At the PBEsol level, MgO (space group P63/mmc) shows an atomic volume of 17.9 Å³ per atom. In the lab, MgO (Fm-3m) shows a volume of 9.33 Å³/atom (diffraction).
According to PBE+D3(BJ), In5Sb4Bi (space group R3m) (+0.8% biaxial strain in the (0001) plane) has an atomic volume of 36.4 Å³ per atom.
According to r2SCAN, orthorhombic LuCo7O12 (space group #71) has a total magnetic moment per atom of 0.10 μ_B/atom.
According to PBE+D4, In3P2Sb (space group P3m1) has an E_form of -0.11 eV atom⁻¹.
According to HSE06@PBE, orthorhombic BiSbTe3 (space group #62) has a computed band-gap energy of 0.64 eV.
At the PBEsol level, cubic NaBi2 (space group #227) (remark: doubtful) shows a D(E) averaged from about 0.2 eV below to about 0.2 eV above EF of 0.628 states/eV per atom.
According to r2SCAN, ZrSi2-type HfGe2 ((001)-plane biaxial strain: +0.5%) has a longest Ge bond length in the first coordination shell of 2.875 Å and a relative change in the (001) interplanar spacing of -0.331 %.
At the PBEsol level, monoclinic Mo3Fe3AlGe (space group #6) (+2.4% biaxial (010) strain at constant perpendicular cell length) shows a computed band-gap energy of 0.00 eV.
At the MACE-MPA-0 (machine-learned potential) level, rhombohedral ScInGa2O6 (space group #146) (-2.4% uniaxial strain parallel to [1-100]) shows a strain energy Es of 4.167 meV/atom and a uniaxial stress (tension positive) of -4.963 GPa.
At the PBEsol level, WP (space group I41md) (+2% uniaxial strain along [100]) shows an atomic volume of 14.4 Å³ per atom. As measured, unstrained WP (Pnma) has a volume of 14.39 Å³/atom (diffraction).
According to PBE+U, rhombohedral AuBiCr2O6 (space group #146) has an E_form of -1.54 eV atom⁻¹.
According to vdW-DF-cx, cubic Cr3GaO (space group #221) has an atomic volume of 11.0 Å³ per atom.
According to PBEsol, ZnCdGa4O8 (space group F-43m) (-3% biaxial strain in the (001) plane) has a strain energy Es of 12.05 meV/atom and a direction-averaged in-plane stress σip (positive for tension) of -5.818 GPa.
At the SevenNet-0 (machine-learned potential) level, rhombohedral BiFeO3 (space group R3c) (+1.5% biaxial strain in the (0001) plane) shows a strain energy Es of 3.913 meV/atom and a direction-averaged in-plane stress σip (positive for tension) of 3.231 GPa.
At the PBEsol level, defect chalcopyrite HgGa2Se4 ((110)-plane biaxial strain: -2%) shows a hole effective mass (harmonic mean over directions) of 0.201 m_0, a strain energy Es of 5.168 meV/atom and a direction-averaged in-plane stress σip (positive for tension) of -1.548 GPa.
According to PBE, an atomically thin sheet of MoReS4 (uniaxial strain εyy = +0.5%, y in-plane and ⊥ shortest lattice vector) has a lattice parameter along the a axis of 3.140 Å, a b of 5.591 Å, a ⟨dNN⟩ of 2.398 Å, a thickness between the outermost atoms of 3.260 Å, a shortest S–neighbor distance in the first coordination shell of 2.384 Å and a longest S bond length in the first coordination shell of 2.470 Å.